Formula; Space group; Case; Theory; Remark; Result; measured
Ba2NiP2; I4/mmm; at 3 GPa; DFT (r2SCAN); -; V/N 29 Å3/atom; -
ZrVN2; P3m1; -; DFT (r2SCAN); -; N(E) within ~0.4 eV of EF 0.576 states/eV per atom; -
triclinic C₈H₈N₁₈O₈; P1̄; +2% biaxial strain in the (001) plane, other dimensions held; N12; doubtful: the result may have an error that comes from the set-up or the analysis; harmonic average of the effective mass of holes over crystal directions 6.423 m₀; -
tetragonal Fe₅Pt₄Ni; P4/mmm; +1.5% uniaxial strain along [001], other dimensions held; hybrid DFT (HSE06); -; total magnetic moment per atom 1.9 μB per atom; -
WMoSe4; Amm2; -; r2SCAN+D3(BJ); -; total energy with respect to the P6̄m2 configuration with 0% unlike-atom pairs -1.294 meV/atom; -
monoclinic Cu2SiS3; Cc; at 2.5 GPa; DFT (r2SCAN); -; harmonic average of the effective mass of holes over crystal directions 0.707 m₀; -
Sc2RuNi; P4/mmm; -; hybrid DFT (HSE06); -; heat of formation -0.7 eV per atom; -
rhombohedral Ca₃NiMnO₆; R3̄c; -3.6% biaxial strain in the (11-20) plane; TASK; not the ground state; largest atomic spin magnetic moment 2.925 Bohr magnetons; unstrained Ca3NiMnO6 (R-3c): ordered moment = 2.2 μB (for Mn, neutron powder diffraction)
trigonal CaInVF₆; P312; +2% uniaxial strain along [0001]; DFT (PBEsol); -; "N(E) within ~0.2 eV of EF 0.907 states/eV per atom; spin polarisation in the vicinity of the Fermi level 100 %; largest atomic spin magnetic moment 1.853 Bohr magnetons; strain-induced change in total energy 0.048 meV/atom; uniaxial stress (tension positive) 0.358 GPa"; -
MnPd3Co3Pt; P4mm; -; PBEsol+DMFT; -; calculated band-gap energy 0.0 eV; -
tetragonal NaMgSb; P4/nmm; +2% uniaxial strain along [110]; DFT (PBEsol); -; average transverse strain -0.592 %; -
h-BN; P6₃/mmc; -1.5% biaxial strain in the (0001) plane; rev-vdW-DF2; -; "strain-induced change in total energy 14.39 meV/atom; ⟨σ∥⟩ (tension positive) -17.50 GPa"; -
monoclinic SrTa₂O₆; C2/m; +0.5% biaxial strain in the (100) plane; BEEF-vdW; -; me* 1.22 m₀; -
HfZrTaO6; Cmmm; -; MVS; -; N(E) within ~0.4 eV of EF 0.509 states/eV per atom; -
orthorhombic YGe₂; Cmcm; -; DFT (r2SCAN); -; V/N 21 Å3/atom; -
RbGeCl3; R-3; -; hybrid DFT (HSE06); -; "c lattice constant 21.15 Å; D_calc 2.236 g cm⁻³; avg. NN distance rNN 2.547 Å; shortest Rb nearest-neighbor distance 3.292 Å"; -